Computed values

According to PBE, orthorhombic Cu₂InGaO₄ (#58) has a mean atomic volume of 12.8 Å3/atom.
According to PET-OMAD-S (machine-learned potential), hexagonal Al₃Ta₃N₈ (#174) (external pressure of 15 GPa) has a mean atomic volume of 12.6 Å3/atom.
At the PBE level, tetragonal titanium orthosilicate (TiSiO₄) (#91) shows a ΔE vs. F-43m order of 16.53 meV/atom and a highest Γ-point phonon frequency of the simulation cell of 1132 1/cm.
According to PBE, tetragonal Pb₂BiNbO₆ (#123) has a near-Fermi-level density of states (DOS, window half-width ≈ 0.2 eV) of 0.194 states/eV per atom.
At the PBE level, orthorhombic YV₂Fe₄Si₆ (#63) shows an E_form of -0.47 eV per atom.
According to PBE+D3(BJ), trigonal GeSn₂S₃Se₃ (#156) has a calculated lowest direct band-gap energy E_dir of 0.635 eV.
According to optB88-vdW, monoclinic Na₆SnWO₈ (#3) (+1.2% equibiaxial strain in (001)) has a calculated lowest direct band-gap energy E_dir of 2.476 eV.
According to PBEsol, InAlS3 (R-3) has an elastic Debye temperature θD of 368.4 K.
According to r2SCAN, trigonal LiCuIBr (#156) has an εs of 5.9.
According to PBEsol, epsilon-iron monosilicide (#198) has a mean atomic volume of 10.7 Å3/atom.
Experimentally, TiO2 (anatase, I41/amd) has a band gap of 3.2 eV. According to r2SCAN, trigonal titania (TiO₂) (#152) has a calculated band-gap energy of 3.86 eV.
According to r2SCAN, hexagonal In₂GaAlO₄ (#187) has a calculated band-gap energy of 0.00 eV.
According to PBE, trigonal Cr₂MoO₉ (#164) (at the lattice parameters of W₂MoO₉) has a near-Fermi-level density of states (DOS, window half-width ≈ 0.4 eV) of 0.588 states/eV per atom, a DOS spin polarization near EF of -30.29 % and a maximum site-projected spin moment of 0.390 μB.
According to PBE, orthorhombic Pd₂NiCd (#25) (alternating spin-up and spin-down (001) planes) has a calculated band-gap energy of 0.00 eV.
According to r2SCAN, orthorhombic CdHg₂ZnTe₄ (#25) (uniaxial strain ε = +2.4% along [001]) has a unit cell dimension a of 4.515 angstrom, a b-axis lattice constant of 9.057 angstrom, a cell length c of 6.603 angstrom, a density ρ of 6.700 g/cm³, an avg. NN distance rNN of 2.752 angstrom and a shortest Hg nearest-neighbour distance of 2.844 angstrom.
At the PBEsol level, monoclinic Mg₂GeSiN₄ (#4) (-1% equibiaxial strain in (010)) shows a mean atomic volume of 11.0 Å3/atom.
At the PBEsol level, a two-dimensional crystal of Ga₃SbTe₆ shows an avg. NN distance rNN of 2.658 angstrom, a distance between the outermost atomic planes of 7.992 angstrom, a unit cell dimension a of 4.132 angstrom, a b-axis lattice constant of 6.859 angstrom and an average nearest-neighbor distance at the 6-coordinate Ga site of 2.957 angstrom.
According to PBE, triclinic In₃GaAlSb₅ (#1) (40% unlike-species pairs, P1 ordering) has a ΔE relative to the Cm ordered structure (37% unlike pairs) of 0.275 meV/atom.
According to PBE, rhombohedral Ti₂CN (#166) (uniaxially strained by +2.4% along [1-100], zero transverse strain) has a near-Fermi-level density of states (DOS, window half-width ≈ 0.2 eV) of 0.348 states/eV per atom, a Fermi-surface average of vF of 5.738 10⁵ m/s, an E_strained − E_unstrained of 8.557 meV/atom and a uniaxial stress σ (positive in tension) of 11.57 GPa.
According to PBEsol, MoReTe4 (P-6m2) has a net magnetic moment μ of 0.09 μ_B/atom.
At the SevenNet-0 (machine-learned potential) level, tetragonal VZn₂Ge (#123) (remark: doubtful: it relaxed to a cell whose proportions differ from the given one's by over 8%) shows a lowest ω_opt(Γ) (< 0 if imaginary) of 73.46 1/cm.
At the PBEsol level, SnSi4C5 (R3m) (-0.75% biaxial strain in the (10-10) plane) shows a mean atomic volume of 11.3 Å3/atom.
At the r2SCAN level, marcasite-type ruthenium diantimonide (+2% equibiaxial strain in (001)) (remark: without LO-TO splitting) shows a highest Γ-point phonon frequency of 224 1/cm.
According to PET-OMat-S (machine-learned potential), trigonal CdHgBe₂Se₄ (#156) has a mean atomic volume of 23.4 Å3/atom.